DFT results

Compound & Space group & Case & observed & Method & Remark & Result \\
\hline
RuPdSi2 & P4/mmm & - & - & PET-OMat-S (machine-learned potential) & - & enthalpy of formation -0.37 eV atom⁻¹ \\
AlCuPt$_2$ & P4/mmm, #123 & - & - & r²SCAN & - & minimum optical phonon frequency ω$_{min}$ at the Γ point (imaginary modes negative) 97.02 cm-1 \\
gamma AlTi & - & uniaxial [110] strain of -2.4% & - & GGA-PBEsol & - & DOS within ~0.2 eV of E$_F$ 0.911 states/eV per atom; Fermi velocity averaged over the Fermi surface 3.723 10⁵ m/s; Drude plasma energy ħω_p averaged over directions 5.082 eV; mean ρ$_0$ × λ over crystal directions 8.260 10⁻¹⁶ Ω m²; strain energy 2.662 meV per atom; uniaxial normal stress (compression negative) -2.175 GPa \\
CaCN2 & R-3m & at 6 GPa & - & GGA-PBE & doubtful & electron effective mass m* 0.79 m_0 \\
hcp Hf & P6$_3$/mmc, #194 & shear strain of +4.5% between the [0001] and [11-20] directions & - & GGA-PBE & - & minimum optical phonon frequency ω$_{min}$ at the Γ point (imaginary modes negative) 74.89 cm-1 \\
CN$_2$Zr$_3$ & I4/mmm, #139 & - & - & GGA-PBEsol & - & electron-phonon resistivity at 300 K 13.1 μΩ cm \\
Si$_3$Sn & P-4m2, #115 & ε = -2.4% along [100], all other strain components zero & - & r²SCAN & - & strain energy 6.855 meV per atom; uniaxial normal stress (compression negative) -4.000 GPa \\
CdMg$_3$Te$_4$ & Cm, #8 & - & - & PET-OMAD-S (machine-learned potential) & - & S-wave velocity of the polycrystalline material 1.647 km s⁻¹; elastic Debye temperature θ$_D$ 171.0 K \\
L12 LaPd$_3$ & Pm-3m, #221 & -3.6% isotropic strain within the (001) plane & unstrained LaPd3 (Pm-3m): volume 18.85 Å³/atom (diffraction) & PET-OMAD-S (machine-learned potential) & - & V/N 17.1 Å³ per atom \\
AlAsB$_2$P$_2$ & I-4m2, #119 & uniaxial [001] strain of +0.5% & - & r2SCAN+D4 & - & strain energy 0.258 meV per atom; uniaxial normal stress (compression negative) 1.152 GPa \\
NiAs-type CuSn & - & under 6 GPa & - & LDA & - & ρλ figure of merit for basal-plane transport 8.342 10⁻¹⁶ Ω m²; c-axis resistivity scaling figure of merit (ρ$_{0λ}$) 10.16 10⁻¹⁶ Ω m² \\
Re$_2$W$_3$ & R-3m, #166 & - & - & SevenNet-l3i5 (machine-learned potential) & without LO-TO splitting & highest Γ-point phonon frequency 190 cm-1 \\
cuprite Cu$_2$O & - & -1.5% isotropic strain within the (001) plane & unstrained Cu2O (cuprite, simple cubic, Pn-3m): band gap 2.12 eV (300 K, time-resolved two-photon photoemission) & GW (G0W0 from LDA) & - & theoretical VBM–CBM gap 1.36 eV \\
cubic perovskite KO$_3$Ta & - & -1.2% isotropic strain within the (001) plane & unstrained KO3Ta (Pm-3m): band gap 3.5 eV (powder, diffuse reflectance) & GGA-PBE & - & theoretical VBM–CBM gap 2.14 eV \\
α-AlF$_3$ & - & - & AlF3 (phase not stated): thermal conductivity 0.31 W/(m K) (cross-plane, 0.194-0.544 um film on sapphire) & PET-OMat-S (machine-learned potential) & - & isotropic average of the lattice thermal conductivity tensor at 300 K 16.43 W m-1 K-1; 300 K lattice thermal conductivity (LTC) transverse to the c axis 15.13 W m-1 K-1; lattice thermal conductivity κ$_L$ along c at 300 K 19.02 W m-1 K-1; isotropic average of the lattice thermal conductivity tensor at 300 K in the absence of isotopic disorder 16.43 W m-1 K-1 \\
maldonite (Au$_2$Bi) & - & - & band gap 0 eV (a metal, no gap) & rSCAN & - & theoretical VBM–CBM gap 0.00 eV \\